Simulation summary

We ran MN12-SX on GaAl3P3Sb [Cm] (under 1 GPa) and found that its calculated lowest direct bandgap is 1.049 eV. We ran optPBE-vdW on Rb2PbO3 [Cmc21] and found that its calculated lowest direct bandgap is 1.249 eV. When Ag2CdSiS4 [Pmn21] (under +3.6% shear between [010] and [100]) is calculated with TASK, the calculated lowest direct bandgap is 2.451 eV. Experiment gives unstrained Ag2CdSiS4 (Pmn21) a band gap of 2.56 eV (powder, diffuse reflectance). We ran HLE17 on GeSnO4 [P2/c] and found that its calculated lowest direct bandgap is 1.909 eV. When InGa2P3 [I-4m2] is calculated with DD-RSH-CAM, the calculated lowest direct bandgap is 1.994 eV. When CdZn3Se2Te2 [Pm] (-3.6% (010) biaxial strain) is calculated with DD-r2SCANH, the calculated lowest direct bandgap is 1.774 eV. We ran revTPSS on Ge4SSeTe2 [R3m] (at 3 GPa) and found that its calculated lowest direct bandgap is 0.506 eV. We ran DFT-HSE06 on monoclinic hafnium molybdate [C2/c] ((001)-plane biaxial strain: +2%, cell clamped out of plane) and found that its calculated lowest direct bandgap is 4.397 eV.